Calculated properties

Calculations on BaAg2SnS4 (I222) (+2.25% shear strain between [100] and [010]) with GGA-PBE yield a calculated band-gap energy of 0.5 eV. Experiment gives unstrained BaAg2SnS4 (I222) a band gap of 1.77 eV (powder, UV-Vis-NIR diffuse reflectance).
Calculations on WSTe (R3m) with GW (G₀W₀@PBE) yield a calculated band-gap energy of 0.8 eV.
With HSE, we obtain for cubic ordered K1.5Li0.5O (Pn-3m, cubic) a calculated band-gap energy of 3.0 eV.
With HSE, we obtain for cubic ordered Al0.75Ga0.25As (P-43m, cubic) ((111) in-plane biaxial strain of +1.5%) a calculated band-gap energy of 1.6 eV. In experiments on unstrained Al0.75Ga0.25As (alloy, F-43m), the band gap is 2.0 eV (300 K, indirect, Schottky barrier photoresponse).
Calculations on trigonal Mg2ZnO3 (P3m1, trigonal) (P3m1 ordering, 33% unlike pairs) with GGA-PBE yield a calculated band-gap energy of 2.0 eV.
With LDA, we obtain for trigonal ordered W0.5Mo0.5TaS4 (P3m1, trigonal) ((0001) in-plane biaxial strain of -1%) a calculated band-gap energy of 0.0 eV.
With PW91, we obtain for trigonal NiAs2O6 (P-31m, trigonal) (under biaxial strain of +2% in the (0001) plane, other dimensions fixed) a calculated band-gap energy of 1.0 eV.
With GGA-PBE, we obtain for HgZn4S5 (R3m) (+3.6% shear strain between [0001] and [11-20]) a calculated band-gap energy of 0.9 eV.
Calculations on trigonal KZnLaH6 (P3m1, trigonal) with PBE+U yield a calculated band-gap energy of 1.5 eV.
With r²SCAN, we obtain for rhombohedral W3Re (R-3m, rhombohedral) a calculated band-gap energy of 0.0 eV. Experimentally, W3Re (A15, Pm-3n) has a band gap of 0 eV (a metal, no gap).
Calculations on cubic MoMn (Pm-3m, cubic) with GGA-PBEsol yield a calculated band-gap energy of 0.0 eV.
Calculations on Ge2As2STe4 (Cm) (on the lattice of Ge2In2STe4) with LDA yield a calculated band-gap energy of 0.0 eV.
Calculations on cubic AuAgGa2 (Fm-3m, cubic) (under 6 GPa) with GGA-PBE yield a calculated band-gap energy of 0.0 eV.
With GGA-PBE, we obtain for tetragonal Tb2BiO2 (I4/mmm, tetragonal) ((100) in-plane biaxial strain of +3%) a calculated band-gap energy of 0.0 eV.
Calculations on rhombohedral GaAlO3 (R3c, rhombohedral) (under 10 GPa) with HSE06@PBE yield a calculated band-gap energy of 6.2 eV. Experiment gives GaAlO3 (alloy, R-3c) a band gap of 6.45 eV (film, XPS energy-loss onset).
With HSE, we obtain for tetragonal SrSbSe2F (P4/nmm, tetragonal) (under biaxial strain of +2.4% in the (001) plane, other dimensions fixed) (remark: doubtful: the step to a band edge, which was taken from another method's bands, may not hold here) a calculated band-gap energy of 0.2 eV.
Calculations on tetragonal ordered Al0.25In0.25Ga0.5As (P-4m2, tetragonal) (-0.75% axial strain in the [110] direction) with GGA-PBEsol yield a calculated band-gap energy of 0.3 eV.
With GGA-PBEsol, we obtain for cubic YSn3 (-1.2% axial strain in the [111] direction) a calculated band-gap energy of 0.0 eV.
With GGA-PBE, we obtain for orthorhombic ordered Hf0.5Ti0.5S2 (Cmmm, orthorhombic) a calculated band-gap energy of 0.0 eV.
Calculations on orthorhombic BaPbSn2O6 (Amm2, orthorhombic) ((100) in-plane biaxial strain of -3%) with HSE06@PBE yield a calculated band-gap energy of 3.0 eV.
Calculations on tetragonal LiLaO2 (P4/mmm, tetragonal) with SCAN yield a calculated band-gap energy of 1.3 eV.
Calculations on trigonal ordered Cd0.5Zn0.5Se (P3m1, trigonal) with B3PW91 yield a calculated band-gap energy of 1.9 eV. Experimentally, Cd0.5Zn0.5Se (alloy, F-43m) has a band gap of 2.1 eV (experimental value quoted from Adachi's 2009 compilation).
With GFN1-xTB (tight binding), we obtain for Mo4S5Se3 (Cm) (-2.4% biaxial strain in the (100) plane) (remark: doubtful: it relaxed to a cell whose proportions differ from the given one's by over 8%) a calculated band-gap energy of 1.3 eV.
With r²SCAN, we obtain for orthorhombic ordered Si0.5Ge0.5 (Pmm2, orthorhombic) ((001) in-plane biaxial strain of -1.5%) a calculated band-gap energy of 0.4 eV. Measurements on Si0.5Ge0.5 (alloy, amorphous) find an optical gap of 1.43 eV (film, hydrogenated a-Si,Ge:H, about 50 at.% Ge, magnetron sputtered, Tauc plot).
Calculations on D022 Pd3Ta (I4/mmm, tetragonal) with r²SCAN yield a calculated band-gap energy of 0.0 eV.
With vdW-DF-C09, we obtain for hexagonal Hf3C2 (P6_3/mmc, hexagonal) a calculated band-gap energy of 0.0 eV.
With LDA, we obtain for InBN2 (I-42d) a calculated band-gap energy of 2.0 eV.
With GGA-PBE, we obtain for SnPbSe2 (P4/mmm) a calculated band-gap energy of 0.0 eV.
With LDA, we obtain for tetragonal Mg7La (P4/mmm, tetragonal) (under biaxial strain of +2% in the (001) plane, other dimensions fixed) a calculated band-gap energy of 0.0 eV.
Calculations on trigonal ordered Mg0.5Zn0.5O (P3m1, trigonal) (under biaxial strain of +1.6% in the (0001) plane, other dimensions fixed) with GGA-PBE yield a calculated band-gap energy of 1.4 eV. As measured, Mg0.5Zn0.5O (alloy) has a band gap of 4.5 eV (film, metastable solid solution).
With revTPSS, we obtain for monoclinic ZrMoSi4 (P2, monoclinic) (+1.6% axial strain along [001] at fixed cross-section) a calculated band-gap energy of 0.0 eV.
With HSE, we obtain for cubic SrSnO3 (Pm-3m) a calculated band-gap energy of 2.7 eV. Experimentally, SrSnO3 (perovskite, Pnma) has an optical gap of 4.06 eV.